Calculated properties

## Sn2PtS4Se2 (C2/m, No. 12)
r²SCAN+D3(BJ) results
calculated band gap: 0.76 eV

## ScIn2Ga2N5 (R3m, No. 160)
mBEEF results
hole mass (harmonic mean over directions): 0.465 m_e

## Zr4Mo (C2/m)
PET-OMAD-S (machine-learned potential) results
shear modulus (Hill average): 24.91 GPa
Young's modulus (Hill average): 68.91 GPa
Poisson's ratio (Hill average): 0.383
longitudinal speed of sound in a polycrystal: 4.184 km/s
transverse speed of sound in a polycrystal: 1.821 km/s
elastic Debye temperature: 224.2 K

## Hf2ZrGa3Al6 (Fmmm, No. 69)
HISS results
density of states within about 0.4 eV of the Fermi level: 0.231 states/eV per atom
energy of mixing from HfGaAl2 and ZrGaAl2 in the I4/mmm structure: -0.1 meV/atom

## ScS (P63/mmc)
r2SCAN results
formation energy: -2.07 eV per atom
observed: ScS (Fm-3m): formation enthalpy = -413 kJ/mol, or -2.14 eV/atom (powder, 298 K, mass-loss Knudsen effusion)

## MoPt (Amm2, No. 38)
LDA results
calculated band gap: 0.00 eV

## CoMo3 (Immm, No. 71), +0.5% [001] uniaxial strain
PBEsol+DMFT results
largest lasting moment of a d shell in the paramagnet: 0.871 μB
largest instantaneous moment of a d shell: 1.762 μB
mass enhancement of the quasiparticles: 1.983

## Hf3SnSe8 (P2, No. 3)
r2SCAN results
mean distance from the Se site to its 3 nearest neighbours: 2.677 Å

## pyrite-type silicon dioxide (Pa-3, No. 205), under 1.5 GPa pressure
r2SCAN results
volume: 7.3 Å³ per atom
observed: SiO2 (P3221) at ambient pressure: volume = 12.56 Å³/atom (diffraction)

## BaAuCu (P-6m2, No. 187)
BLYP results
bulk modulus: 50 GPa

## Ni4AuSn3 (P4/mmm)
HSE06 results
density of states within about 0.2 eV of the Fermi level: 0.292 states/eV per atom

## Pb2Zn5S5Te2 (R3m, No. 160), constrained to the Cd2Zn5S5Te2 lattice
PBEsol results
remark: without LO-TO splitting
highest zone-center phonon frequency: 371 cm⁻¹

## TaMoNiAl (F-43m)
PET-OMat-S (machine-learned potential) results
shear modulus (Hill average): 69.63 GPa
Young's modulus (Hill average): 185.5 GPa
elastic constant C11: 253.2 GPa
elastic constant C12: 149.2 GPa
elastic constant C44: 84.65 GPa
Poisson's ratio (Hill average): 0.332

## Hf2ZrRh (P4/mmm, No. 123), +0.8% [110] uniaxial strain
HSE06 results
volume: 19.9 Å³ per atom

## Ru6Ge2Si (P-6)
HSE06 results
volume: 13.7 Å³ per atom

## Al4N3As (Pmm2, No. 25)
PET-MAD-S 1.6 (machine-learned potential) results
volume: 12.7 Å³ per atom

## Ba2LaTaO6 (R-3, No. 148)
PBEsol results
lowest optical phonon at the zone centre (negative if imaginary): 31.54 cm⁻¹
mean electronic relative permittivity: 4.734
long-wavelength refractive index (mean over directions): 2.176
birefringence (extraordinary less ordinary index): -0.032

## AgSc2AsSe2 (I-4m2)
PBEsol results
mean electron effective mass: 1.08 electron masses

## GaCl (gallium monochloride) (Cmcm, No. 63)
TM results
calculated band gap: 0.33 eV

## B5N4Sb (I-4, No. 82)
GFN1-xTB (tight binding) results
elastic constant C13: 155.7 GPa
elastic constant C33: 460.6 GPa
elastic constant C44: 219.2 GPa
Poisson's ratio (Hill average): 0.221
Vickers hardness (empirical estimate): 24.85 GPa
longitudinal speed of sound in a polycrystal: 9.694 km/s

## NaBaAgSnS4 (I-4, No. 82), under 2 GPa pressure
r²SCAN+D3(BJ) results
calculated band gap: 1.69 eV

## RbLiSe (P-6m2, No. 187)
PBEsol results
formation energy: -1.13 eV per atom

## ZrIn3 (I4/mmm), +2.4% biaxial strain in the (001) plane
PBEsol results
volume: 22.5 Å³ per atom

## SrMg4SO4 (C2/m, No. 12)
LDA results
mean electron effective mass: 0.30 electron masses